First-principles data

- Mn3Fe3Ge2 (R-3m): DFT-PBEsol (remark: doubtful) mean density of states in a window of roughly ±0.2 eV centred on EF 0.677 states/eV per atom, degree of spin polarisation around EF 58.26 %, maximum local spin moment 2.487 μB
- Sn2PbSi5 (Cmm2), +2% biaxial strain in the (001) plane: DFT-PBEsol mean density of states in a window of roughly ±0.2 eV centred on EF 0.087 states/eV per atom, strain energy 6.055 meV/atom, average in-plane stress (tensile positive) 1.894 GPa
- rock-salt titanium nitride: DFT (r2SCAN) mean density of states in a window of roughly ±0.2 eV centred on EF 0.411 states/eV per atom, average band velocity magnitude at EF 7.251 10⁵ m/s
- TiC (titanium carbide) (Fm-3m), same cell size and shape as HfC: AM05 mean density of states in a window of roughly ±0.2 eV centred on EF 0.179 states/eV per atom, average band velocity magnitude at EF 5.247 10⁵ m/s, polycrystalline shear modulus in the Voigt-Reuss-Hill approximation 99.78 GPa, VRH Young's modulus 224.9 GPa, single-crystal elastic constant C11 186.6 GPa, single-crystal elastic constant C12 57.55 GPa; vs observed: unstrained TiC (face centered cubic, Fm-3m): shear modulus 186 GPa; unstrained TiC (rocksalt, Fm-3m): Young's modulus 430 GPa
- TlCo2S2 (I4/mmm): rev-vdW-DF2 mean density of states in a window of roughly ±0.2 eV centred on EF 0.693 states/eV per atom, degree of spin polarisation around EF 24.48 %, maximum local spin moment 0.754 μB; vs observed: ordered moment 0.82 μB (for Co, saturated moment per Co)
- LaBiFe2O6 (R3), +1.6% biaxial strain in the (0001) plane: DFT (LDA) mean density of states in a window of roughly ±0.2 eV centred on EF 0.734 states/eV per atom, degree of spin polarisation around EF -52.24 %, maximum local spin moment 3.053 μB
- NbMoHf2N4 (P-6m2): DFT-PBEsol mean density of states in a window of roughly ±0.2 eV centred on EF 0.416 states/eV per atom
- YSbTe4 (P-6m2), 1.5 GPa: revTPSS mean density of states in a window of roughly ±0.2 eV centred on EF 0.554 states/eV per atom
- Ta2W2Si3Ge (Pmm2): MS2 mean density of states in a window of roughly ±0.2 eV centred on EF 0.522 states/eV per atom
- Li2BC2 (I4/mmm): DFT-PBE mean density of states in a window of roughly ±0.2 eV centred on EF 0.292 states/eV per atom
- HgKCl3 (Pm-3m): DFT (LDA) mean density of states in a window of roughly ±0.2 eV centred on EF 0.083 states/eV per atom
- TaSnTiS6, 2D sheet: DFT-PBEsol mean density of states in a window of roughly ±0.2 eV centred on EF 0.195 states/eV per atom